Computed values

NbN [Fm3̄m] by DFT-PBE → volume per atom 10.7 A^3/atom [lab value: volume 10.50 Å³/atom (diffraction)]
gray tin (Sn) by DFT-PBEsol → incompressibility 42 GPa [lab value: bulk modulus 42.6 GPa (α (diamond cubic))]
InAlN₂ [P3m1], biaxially strained by +1% in the (0001) plane by DFT (LDA) → volume per atom 12.8 A^3/atom
CsSrF3 [Pm-3m] by DFT-PBEsol → mass per unit volume 4.336 g/cm3, average nearest-neighbor distance ⟨dNN⟩ 2.565 angstrom, lattice parameter a 4.737 angstrom, mean Sr-site bond distance (CN = 6) 2.368 angstrom [lab value: a = 4.75 Å]
Mo₂S₃Te, freestanding sheet, biaxially strained in plane by -1.5% by DFT-PBEsol → E_vac − E_CBM 3.91 eV
GaN [P6̄m2] by rev-vdW-DF2 → C33 29.31 GPa, C44 14.88 GPa
Ir₃Pt [Cmmm], uniaxial [100] strain of +2.4% by PET-OMAD-S (machine-learned potential) → volume per atom 14.4 A^3/atom
Ag3Bi2PS6 [P-3m1] by DFT-PBE (remark: doubtful) → DOS near EF (about ±0.4 eV) 0.090 states/eV per atom
vacancy-ordered double perovskite K₂PtBr₆ [Fm3̄m], biaxially strained by +1.5% in the (001) plane by HSE06@PBE → calculated min. direct gap 1.849 eV
BiSbGa₂Te₆, freestanding sheet, biaxially strained in plane by +3% by MACE-MPA-0 (machine-learned potential) → E_strain 9.434 meV per atom, average in-plane stress σ2D (+ tensile, − compressive) 1.509 N/m
Ga₂PSb [R3m], at the lattice parameters of In₂PSb by DFT-PBEsol → average nearest-neighbor distance ⟨dNN⟩ 2.586 angstrom, mean Ga-site bond distance (CN = 4) 2.685 angstrom
InB3N4 [R3m], at 3 GPa by DFT-PBE → DOS near EF (about ±0.2 eV) 0.133 states/eV per atom